With r2SCAN meta-GGA, we obtain for TiTaC2 (R-3m) a resistivity ρ at 300 K of 15 μΩ cm. Experiment gives NaSbS2 (C2/c) a band gap of 1.73 eV (monoclinic, powder, 300 K, UV-Vis diffuse reflectance). With DD-r2SCANH with spin-orbit coupling, we obtain for monoclinic NaSbS2 (C2/c) a calculated band gap of 1.8 eV. With r2SCAN meta-GGA, we obtain for CsPN2 (Cmce, no. 64) a volume of 18 Å³/atom. With r2SCAN meta-GGA, we obtain for cubic perovskite strontium molybdate(IV) a photon-energy span of the optically clear window above the lowest-lying plasmon mode of 1.41 eV, a spectral width of the hyperbolic region of 0.74 eV, a CIELAB chroma C*_ab of 56, a CIE L* of 81, a CIELAB red–green component of -11 and a CIE b* of 55. With r2SCAN meta-GGA, we obtain for PbNb5Se8 (C2/m, no. 12) (remark: the magnetic order is undecided) a largest atom-resolved magnetic moment of 0.09 μ_B, a μ_0M_s of 0.01 T, an absolute value of the spin polarization at E_F of 10 % and an energetic preference for ferromagnetism over the lowest-lying alternative ordering of 1 meV per magnetic atom. With r2SCAN meta-GGA, we obtain for CdZn(CO3)2 (P-1) a formation enthalpy of -1.5 eV atom⁻¹. With r2SCAN+D4, we obtain for BiGaBr4 (C2/m, no. 12) a highest nuclear quadrupole resonance frequency of ²⁰⁹Bi of 238.0 MHz. With at 1064 nm, r2SCAN carried to HSE06's gap by Miller's rule, we obtain for Na2MgSiO4 (Pc, no. 7) a maximum second-order NLO coefficient d with the second harmonic co-polarized with the 1064 nm pump of 0.35 pm/V, a Kurtz–Perry effective NLO coefficient d_KP at a fundamental wavelength of 1064 nm of 0.18 pm/V, a d_eff²/n³ for phase-matched SHG at 1064 nm of 0.00 pm²/V² and a largest phase-matchable effective SHG coefficient at 1064 nm of 0.00 pm/V. Calculations on TlBa2BiS4 (Cm, no. 8) with r2SCAN+rVV10 yield a signed distance to the hull of all other phases (positive above) of 0 meV atom⁻¹. With r2SCAN meta-GGA, we obtain for LiThH4 (P4/mmm) a formation enthalpy of -0.4 eV atom⁻¹. Calculations on cubic antiperovskite Na3HTe with r2SCAN, averaged at 300 K yield a mean hole effective mass m_h* of 0.86 m_0. Calculations on Li2B3N3I2 (P321, no. 150) with rev-vdW-DF2 yield a volume of 18 Å³/atom.